AlLiSi2O6 (C2/c); LAK; a-axis lattice constant: 9.505 angstrom; lattice parameter b: 8.413 angstrom; unit cell dimension c: 5.229 angstrom; β angle: 110.43 deg; vs lab value: a = 9.465, b = 8.393, c = 5.219 Å (single crystal, single-crystal XRD at ambient pressure, on the paper's own axes)